2H-elemental silver by LDA -> basal-plane ρλ 8.418 10⁻¹⁶ Ω m², ρ0λ along c 9.047 10⁻¹⁶ Ω m²
SiGe (Cm) by PBEsol -> lattice parameter along the a axis 13.00 Å, b-axis lattice constant 3.921 Å, lattice constant c 6.789 Å, D_calc 3.926 g/cm3, average nearest-neighbour interatomic distance 2.384 Å, conventional-cell β 100.0 deg
LiBaP (P-62m, #189) by PET-OMat-S (machine-learned potential) -> V/N 26.2 Å³ per atom
ScRh6C2Se2 (Pm, #6) by LAK (remark: doubtful: it includes the strain energy of another functional's geometry) -> E_f -0.16 eV per atom
YIn3Te4 (I422, #97) by SevenNet-0 (machine-learned potential) -> min. optical phonon freq. at Γ (imag. as negative) -46.87 cm⁻¹
WC-type molybdenum mononitride, +0.8% biaxial strain in the (0001) plane by LDA -> V/N 9.9 Å³ per atom [measured: unstrained MoN (P63mc): volume = 10.01 Å³/atom (diffraction)]
wurtzite indium(III) antimonide by rSCAN -> V/N 35.3 Å³ per atom [measured: InSb (F-43m): volume = 33.85 Å³/atom (diffraction)]
TiRuIrAl (P4mm, #99), +3.6% biaxial strain in the (110) plane by PBEsol (remark: without LO-TO splitting) -> highest optical phonon frequency at Γ 373 cm⁻¹
NaLaZr2O6 (I-42m), -3% biaxial strain in the (001) plane by PBE -> hole conductivity effective mass (directional harmonic mean) 1.186 m_e, elastic strain energy 22.65 meV/atom, mean in-plane stress σ∥ (positive = tensile) -8.876 GPa
KCoO4 (I41/a, #88), on the lattice of KRuO4 by PBE -> magnetization M 0.33 μ_B/atom
TiSn3S2Se6 (P3m1, #156), at 3 GPa by PBE+D3(BJ) -> lattice parameter along the a axis 3.686 Å, lattice constant c 22.58 Å, D_calc 5.888 g/cm3, average nearest-neighbour interatomic distance 2.618 Å, minimum first-shell coordination distance d_min of Sn 2.583 Å, longest Sn bond length in the first coordination shell 2.682 Å
HfTi3Si4 (Pmmm, #47), at 2.5 GPa by LDA -> V/N 14.3 Å³ per atom
Ti2SeS (P-6m2) by PBE -> DOS within ~0.2 eV of EF 0.548 states/eV per atom, Fermi velocity averaged over the Fermi surface 2.460 10⁵ m/s
In5PdSn2 (Pmm2) by PBE (remark: doubtful) -> b-axis lattice constant 8.827 Å
NbWSi4 (C2/m, #12), -3% biaxial strain in the (001) plane by r2SCAN -> V/N 13.5 Å³ per atom
SnGe2SiO8 (C2), -3% biaxial strain in the (100) plane by PBE -> calculated smallest valence-to-conduction band gap at the same k-point 2.886 eV